Crystal & Space group & System & Theory & Atomic volume [Å³/atom] & experiment \\
\hline
SrPbHf2O6 & P4/mmm & - & SevenNet-0+D3(BJ) (machine-learned potential) & 14.0 & - \\
WTaS$_2$Se$_2$ & P$\bar{6}$m2 & +1.5% biaxial strain in the (0001) plane & optB88-vdW & 21.1 & - \\
Co3NiCu2 & Cm & - & PBE & 11.3 & - \\
Ti$_2$BaKO$_6$ & P4/mmm & - & SevenNet-0 (machine-learned potential) & 12.8 & - \\
Mn$_3$Pr$_2$SrO$_9$ & C2/c & - & PBE+U & 12.0 & - \\
Pt3N & P6322 & - & PBEsol & 13.4 & - \\
CuSe$_2$NbO$_7$ & Cmcm & - & LDA+U & 12.4 & - \\
SiGe & P6$_3$/mmc & - & PET-MAD-S 1.6 (machine-learned potential) & 17.7 & - \\
Ni$_3$Co$_5$SiGe$_3$ & P3m1 & at 8 GPa & PBEsol & 10.7 & - \\
AlGa$_2$N$_3$ & P3m1 & -1.5% uniaxial strain along [11-20] & PW91 & 11.4 & - \\
ideal beta-cristobalite GeO2 & Fd-3m & - & r2SCAN & 20.8 & GeO2 (P42/mnm): volume = 9.20 Å³/atom (diffraction) \\
Nb$_2$TaC$_3$ & Immm & - & PET-OMAD-S (machine-learned potential) & 11.0 & - \\